Computed values

LDA gives SZn (P6₃/mmc) a formation energy per atom of -0.67 eV atom⁻¹. Experimentally, SZn (phase not stated) has a formation enthalpy of -202.9 kJ/mol (298 K). PBEsol predicts that TlScS2 (P63/mmc) has a static dielectric constant of 27.8. PET-OMat-S (machine-learned potential) predicts that ordered Ta₀.₅Nb₀.₅As (Imm2) (-1% biaxial strain in the (001) plane) has a mean atomic volume of 17.6 Å³/atom. LDA predicts that ordered SnS₀.₅Se₁.₅ (P3m1) has a formation energy per atom of -0.38 eV atom⁻¹. PBEsol gives BaBiO2Br (I4mm) (-2% uniaxial strain along [110]) a mean ε_trans of 0.522 %. LDA gives CrO₂Pd (C2/m) (-3% uniaxial strain along [010]) a unit cell dimension a of 4.775 Å, a cell parameter along the b axis of 2.802 Å, a c-axis lattice parameter of 6.275 Å, a ρ_calc of 7.764 g/cm³, a ⟨dNN⟩ of 1.935 Å and a minimum distance from Cr to its nearest neighbors of 1.919 Å. MACE-MPA-0 (machine-learned potential) gives Mo₃N₄Ti (P6̄m2) a B0 of 365 GPa. PBEsol gives CoMnS (F4̄3m) (at 3 GPa) a calculated electronic band gap of 0.00 eV. PBEsol gives BeHgS₂ (P4/mmm) a ρ_calc of 6.606 g/cm³, a ⟨dNN⟩ of 2.570 Å, a unit cell dimension a of 3.658 Å, a c-axis lattice parameter of 5.140 Å and a mean Be-site bond distance (CN = 6) of 2.581 Å. PBEsol predicts that wurtzite LiBr (P63mc) (remark: without LO-TO splitting) has a top zone-centre optical mode of 337 1/cm. In the lab, LiBr (Fm-3m) shows a highest zone-centre phonon of 171 cm⁻¹ (film, 295 K, far-infrared transmission minimum). HSE06 gives Ga₂La₃Lu₃O₁₀ (Fmm2) a calculated electronic band gap of 1.42 eV. PBE gives ordered Sc₀.₆₂₅Al₀.₃₇₅N (Pm) (-1.6% biaxial strain in the (001) plane) a longest Al bond length in the first coordination shell of 2.189 Å and a perpendicular strain ε⊥ along the (001) normal of 0.591 %. MACE-MPA-0 (machine-learned potential) predicts that ordered PtGe₀.₅Si₀.₅ (Pmc2₁) has a min. optical phonon freq. at Γ (imag. as negative) of 16.63 1/cm. WC predicts that BiKO₂ (R3̄m) has a formation energy per atom of -1.42 eV atom⁻¹. r2SCAN gives Al₄N₅Y (I4/m) a calculated lowest direct bandgap of 3.255 eV. EAM (force field) gives hcp Fe (P6₃/mmc) (+1.5% biaxial strain in the (10-10) plane) a mean atomic volume of 11.4 Å³/atom. Experimentally, unstrained Fe (Im-3m) has a volume of 11.76 Å³/atom (298 K, diffraction). revPBE+D3(BJ) predicts that O₆Si₂Sn (C2) (+1.2% biaxial strain in the (100) plane) has a directionally averaged hole effective mass (harmonic mean) of 2.955 m_e, a total energy per atom referenced to zero strain of 0.790 meV atom⁻¹ and a mean in-plane normal stress in the tension-positive convention of 0.840 GPa. MACE-MPA-0 (machine-learned potential) predicts that Ga₃Sn (Cm) has a B0 of 42 GPa. PBE gives GeO₆SnZn₂ (R3) (+2.25% biaxial strain in the (0001) plane, other dimensions held) an effective mass of electrons of 0.17 m_e. PET-MAD-S 1.6 (machine-learned potential) predicts that Ba₂BiO₆Ta (R3̄) (-3% biaxial strain in the (0001) plane, other dimensions held) has a total energy per atom referenced to zero strain of 30.16 meV atom⁻¹ and a mean in-plane normal stress in the tension-positive convention of -10.93 GPa. HSE06@PBE predicts that GeHfN₈Si₃Sn (Pm) (at 3 GPa) has a calculated lowest direct bandgap of 3.316 eV. PBE gives Pb2SSe (R-3m) (-0.5% uniaxial strain along [1-100]) a mean atomic volume of 28.5 Å³/atom. optB88-vdW predicts that cubic AlN (F4̄3m) (at 3 GPa) has a directionally averaged hole effective mass (harmonic mean) of 1.080 m_e. r2SCAN gives NbMoO4 (C2/m) (+2.4% biaxial strain in the (010) plane) a DOS near EF (about ±0.4 eV) of 0.257 states/eV per atom, a total energy per atom referenced to zero strain of -0.301 meV atom⁻¹ and a mean in-plane normal stress in the tension-positive convention of 2.785 GPa.